Crystal; Space group; System; Functional; Remark; Result; experimental value
FeTaTe4; P-6m2, #187; -; rev-vdW-DF2; -; volume 25.1 Å³/atom; -
Ba2AlTaO6 (barium aluminum tantalate); P4/mmm, #123; (001) biaxial strain, ε = +2%; RPBE; doubtful; mean electron mass 0.45 m_e; -
Ta3VO10; Pm, #6; -; DFT (r2SCAN); -; volume 13.4 Å³/atom; -
SbTaO4; Cmmm, #65; -; DFT-PBEsol; -; bulk modulus 161 GPa; -
TiO2 (titanium dioxide); P3_221, #154; -; DFT-PBEsol; -; volume 19.6 Å³/atom; TiO2 (P42/mnm): volume = 10.39 Å³/atom (diffraction)
ordered W0.25Mo0.75SSe; Pm, #6; (001) biaxial strain, ε = +2%; DFT-PBE; -; hole mass (harmonic mean over directions) 0.775 m_e; -
Zn5SSe4; R3m; +0.5% biaxial strain in the (0001) plane; PBE+D3(BJ); -; mean electron mass 0.12 m_e; -
Ti4CoAlN2; P-6m2, #187; -3% strain applied along the [0001] axis; DFT (r2SCAN); -; volume 12.1 Å³/atom; -